Computed values

Compound & Space group & Case & experiment & Theory & Remark & Calculated energy gap [eV] \\
\hline
bismuth gallium telluride (BiGaTe2) & No. 166 & - & - & HSE06+D3 & - & 0.19 \\
Nb2SiTe4 & P21/c & no spin & Nb2SiTe4 (monoclinic layered, P21/c): band gap 0.3 eV (single crystal, 77 K, ARPES) & r²SCAN+rVV10 & - & 0.15 \\
rubidium mercury sulfide (Rb2Hg7S8) & No. 164 & - & - & HSE & - & 1.35 \\
magnesium gallium oxide (MgGa2O4) & No. 62 & - & - & HSE & - & 4.86 \\
RbNaSnSbBr & No. 160 & - & - & HSE06+D3 & - & 1.67 \\
Hg2PoTe & No. 10 & - & - & r²SCAN+rVV10 & without spin-orbit coupling & 0.10 \\
SiAs5 & No. 10 & - & - & HSE & - & 0.92 \\
NaTa3Ir3CuSnGeSb2 & No. 160 & - & - & HSE & - & 0.00 \\
AgGeTaO5 & No. 15 & - & - & r²SCAN & - & 2.70 \\
calcium manganese fluoride (CaMnF4) & No. 88 & - & - & HSE & - & 6.02 \\
Be7SiN6 & R-3m & - & - & DD-RSH-CAM & - & 6.41 \\
LiTl2CrF6 & Fm-3m & - & - & HSE & - & 4.49 \\
kesterite Cu2ZnSiTe4 & - & - & Cu2ZnSiTe4 (tetragonal, I-42m): band gap 1.47 eV & HSE & - & 1.27 \\
ZnCN2 & No. 119 & - & ZnCN2 (I-42d): band gap 4.32 eV (indirect gap) & DD-r²SCANH with spin-orbit coupling & - & 5.45 \\
MnFeCo4AlSi & No. 123 & - & - & r²SCAN & - & 0.00 \\
La2BeO4 & P21/c & - & - & HSEsol & - & 5.51 \\
AlSi8S & P-3m1 & - & - & rev-vdW-DF2 & - & 0.65 \\
orthorhombic AgNbO3 & No. 57 & - & optical gap 2.8 eV (roughly, at an unstated temperature, by optical absorption, on a polycrystal) & HSE & - & 3.36 \\
TaO2Br & Cmcm & - & - & DD-RSH-CAM with spin-orbit coupling & - & 4.02 \\
Mg2Hf2Te4IBr3 & No. 164 & - & - & HSE & without spin-orbit coupling & 0.08 \\
CaCrO4 & I41/amd & - & - & r²SCAN+U & - & 2.60 \\
Ba2Pd(PO4)2 & No. 12 & - & - & HSE & - & 3.60 \\
PbBi4Nb2O11Te & No. 26 & - & - & HSE & - & 0.94 \\
MoAs2Te2 & No. 156 & - & - & HSE & - & 0.97 \\
WO2(SeO3) & No. 11 & - & - & r²SCAN+D4 & - & 2.39 \\
Mn2AlPN4 & No. 82 & - & - & HSE & - & 2.85 \\
PtSb2Te5 & P-3m1 & - & - & HSE & - & 0.00 \\
monazite-type YPO4 & - & - & YPO4 (I41/amd): optical gap 8.55 eV (powder, 7 K, exciton peak in VUV luminescence excitation spectrum) & an optimally tuned hybrid with spin-orbit coupling & - & 9.20 \\
magnesium iridium arsenide (Mg2IrAs) & No. 216 & - & - & HSE & - & 0.00 \\
molybdenum boride (Mo8B3) & No. 75 & - & - & r²SCAN & - & 0.00 \\
Na5Ge2Se5 & No. 2 & - & - & r²SCAN+rVV10 & - & 1.62 \\
Ag2BeGeO4 & No. 82 & - & - & HSE & - & 2.20 \\